Formula, Space group, Case, Theory, Remark, Result, lab value
tetragonal LiAgB2O4, I-4, -, HSE06, -, calculated lowest direct bandgap 5.302 eV, -
trigonal CdAs2, P-3m1, -, PBEsol, -, average volume per atom 21 Å3/atom, -
NiGe, P213, -, TPSS, "doubtful: the average over energy may be far from the value at the Fermi level itself, and can even change the other way", electronic density of states near the Fermi level (within about 0.2 eV) 0.404 states/eV per atom, -
CaMgBiI, R-3m, -, r²SCAN+D3(BJ), -, calculated lowest direct bandgap 2.097 eV, -
rhombohedral ZnAl4P4S, R3m, lattice fixed to that of ZnGa4P4S, PBEsol, without LO-TO splitting, highest optical phonon frequency at Γ 478 cm^-1, -
Y3GaO, Pm-3m, -, BEEF-vdW, -, formation energy from the elements -1.4 eV per atom, -
rhombohedral In3Al2As3Bi2, R3m, -, PBEsol, -, formation energy from the elements -0.1 eV per atom, -
monoclinic Sr2Hf3S8, C2/m, at a pressure of 2 GPa, r2SCAN, -, calculated lowest direct bandgap 2.095 eV, -
tetragonal Ag4IClBr2, I-4, -, PET-OMat-S (machine-learned potential), -, elastic constant C44 7.45 GPa; Voigt-Reuss-Hill Poisson ratio ν_VRH 0.420; aggregate compressional wave velocity VP 2.624 km/s; S-wave velocity of the polycrystalline material 0.973 km/s; Debye temperature ΘD from the average sound velocity 104.0 K, -
monoclinic ZrTiO4, C2, ε_biax = +1.5% in the (001) plane, DD-PBE0, -, calculated lowest direct bandgap 5.131 eV, "unstrained ZrTiO4 (alloy, Pbcn): band gap = 3.65 eV (diffuse reflectance at room temperature)"
orthorhombic Co2PdNi3As3, Amm2, -, HSE12s, "doubtful: the cells may be in different spin or electronic states, so their differences needn't come from the stated change", excess enthalpy over a mechanical mixture of P-62m CoNiAs and P-62m PdNiAs -4.289 meV atom⁻¹, -
K2NiF4-type Sr2MnO4, -, ε_biax = +2.4% in the (100) plane, PBEsol+DMFT, not the ground state, largest long-lived d-shell local moment in the paramagnetic state 2.961 μB; largest instantaneous d-shell magnetic moment 3.166 μB, -
SrZnInGa2, Imm2, -, PET-OMAD-S (machine-learned potential), -, average volume per atom 22 Å3/atom, -
Mg4CoNiO6, C2/m, -, LDA, -, total magnetic moment per atom 0.4 Bohr magnetons per atom, -
tetragonal ZrMoN, P4/nmm, at a pressure of 4 GPa, HSE06, -, calculated E_gap 0.0 eV, -
monoclinic VF2Cl2, P2/c, at a pressure of 1.5 GPa, r²SCAN+D3(BJ), doubtful: two programs disagree under rVV10, lattice constant b 7.418 angstrom; smallest first-neighbour distance of fluorine 1.810 angstrom; d_max from F to its first coordination shell 1.810 angstrom, -
Ag3Al2GaO6, C2/m, -, PBEsol, -, S-wave velocity of the polycrystalline material 2.975 km/s; Debye temperature ΘD from the average sound velocity 443.6 K, -
MgZrCd, P4/nmm, -, r²SCAN+SOC, -, formation energy from the elements -0.1 eV per atom, -
WZ InAs, -, under uniaxial strain of +2% in the [11-20] direction, GFN1-xTB (tight binding), -, lowest zone-centre optic mode frequency (negative when imaginary) 14.69 cm^-1, -
monoclinic Sn3S5Se, Cm, -, TASK, -, calculated E_gap 1.9 eV, -
orthorhombic Al3NP2, Imm2, -, HSE06, -, d_max from N to its first coordination shell 2.036 angstrom, -
Be2GeSiP4, I-4, -, HSE06, -, formation energy from the elements -0.4 eV per atom, -
trigonal InPbCrF6, P3, -, LDA, -, effective mass of electrons 1.11 m_e, -
tetragonal CaPbTi2O6, P4mm, -, r²SCAN+rVV10, -, formation energy from the elements -3.0 eV per atom, -
monoclinic Ca2O5I, C2, -, r2SCAN, -, density 3.727 g/cc; β (conventional cell) 125.2 degrees; average distance from the Ca site to its 6 nearest neighbors 2.391 angstrom, -
MgZnO2, P4/mmm, -, PBEsol, -, average volume per atom 10 Å3/atom, -
WRe2S5Te, P3m1, -, rVV10, -, electronic density of states near the Fermi level (within about 0.2 eV) 0.526 states/eV per atom; spin polarization near the Fermi level 16.78 %; Voigt–Reuss–Hill shear modulus 23.44 GPa; aggregate Young's modulus Y (VRH) 61.08 GPa; elastic constant C11 134.2 GPa; elastic constant C12 56.72 GPa, -
orthorhombic TaTiCo, Ima2, -, PET-OMAD-S (machine-learned potential), -, average volume per atom 15 Å3/atom, -
trigonal WMoN2, P3m1, -, HSE06, without LO-TO splitting, highest optical phonon frequency at Γ 757 cm^-1, -
Co2NbSi2, I4/mmm, +2.4% biaxial strain in the (100) plane, HSE06, -, average volume per atom 13 Å3/atom, -
monoclinic RbNaMgO2, C2/c, at a pressure of 15 GPa, r2SCAN, -, lattice constant a 6.298 angstrom; lattice constant b 9.546 angstrom; unit cell dimension c 5.218 angstrom; density 4.121 g/cc; mean nearest-neighbour (NN) spacing 2.117 angstrom; smallest first-neighbour distance of magnesium 1.897 angstrom, -
NbRhGe, F-43m, -, WC, -, calculated E_gap 0.6 eV, -